Computed values

Measurements on unstrained FeGe (P213) find a volume of 12.89 Å³/atom (diffraction). We ran r2SCAN on hexagonal iron monogermanide ((10-10) in-plane biaxial strain of +3%) and found that its V/N is 15.4 Å3/atom.
We ran r2SCAN on CsCdP (P4/nmm, No. 129) and found that its V/N is 30.1 Å3/atom.
When V3Cu (Cmmm, No. 65) (at p = 20 GPa) is calculated with MS-B86bl, the V/N is 11.7 Å3/atom.
When Y2In2GaN5 (R-3m) (-1.5% biaxial strain in the (10-10) plane) is calculated with r²SCAN+SOC, the V/N is 12.5 Å3/atom.
When TiZr2Zn3 (P4/mmm, No. 123) is calculated with SevenNet-l3i5 (machine-learned potential) (remark: doubtful: it relaxed to a cell whose proportions differ from the given one's by over 8%), the V/N is 17.7 Å3/atom.
When Ag5Se (P-62m, No. 189) is calculated with vdW-DF2, the V/N is 21.0 Å3/atom.
We ran OFR2 on Ba2PtSi (R3m, No. 160) and found that its V/N is 35.9 Å3/atom.
We ran SevenNet-0 (machine-learned potential) on PNbO4 (I4_1/a, No. 88) and found that its V/N is 9.9 Å3/atom.
We ran PET-MAD-S 1.6 (machine-learned potential) on Mg4RhPd2Au (R-3m, No. 166) (-2% uniaxial deformation along [0001]) and found that its V/N is 15.6 Å3/atom.
We ran r2SCAN on BaZn2O3 (Immm, No. 71) and found that its V/N is 13.3 Å3/atom.
When CsK2Al3Bi3H3 (R3, No. 146) is calculated with r2SCAN, the V/N is 27.9 Å3/atom.
When Al5N2P2As (R3m) (-3% uniaxial strain along [1-100]) is calculated with HSE03, the V/N is 16.3 Å3/atom.
We ran r2SCAN on Ge3Sn (P3m1) and found that its V/N is 25.8 Å3/atom.
We ran r2SCAN on Zr2TaSe4Te2 (C2/m) and found that its V/N is 28.2 Å3/atom.
When CaLaCoCu (Amm2, No. 38) is calculated with vdW-DF3-opt1, the V/N is 21.6 Å3/atom.
When PdPtAgZn (I4/mmm, No. 139) is calculated with N12, the V/N is 15.0 Å3/atom.
We ran r²SCAN+D4+SOC on Cs2ZnF4 (I4/mmm, No. 139) and found that its V/N is 18.7 Å3/atom.
Experimentally, SnO2 (P42/mnm) has a volume of 11.92 Å³/atom (diffraction). We ran r2SCAN on SnO2 (Cc) and found that its V/N is 22.3 Å3/atom.
We ran rVV10 on Ge2In2STe4 (P-3m1, No. 164) and found that its V/N is 29.1 Å3/atom.
We ran r²SCAN+rVV10 on Co3Ge2 (R-3m, No. 166) and found that its V/N is 12.8 Å3/atom.
We ran PBEsol on Ga5P2As2Sb (R3m, No. 160) and found that its V/N is 22.7 Å3/atom.
When ScAlN2 (P4/mmm) (at 6 GPa) is calculated with PET-OMat-S (machine-learned potential), the V/N is 9.9 Å3/atom.
Experimentally, Nb3Rh (Pm-3n) has a volume of 16.73 Å³/atom (diffraction). When Nb3Rh (P4/mmm, No. 123) is calculated with LDA, the V/N is 16.1 Å3/atom.
We ran HSE06 on Ti4Ta4CrMo (P-1) (-1.2% biaxial strain in the (001) plane) and found that its V/N is 16.5 Å3/atom.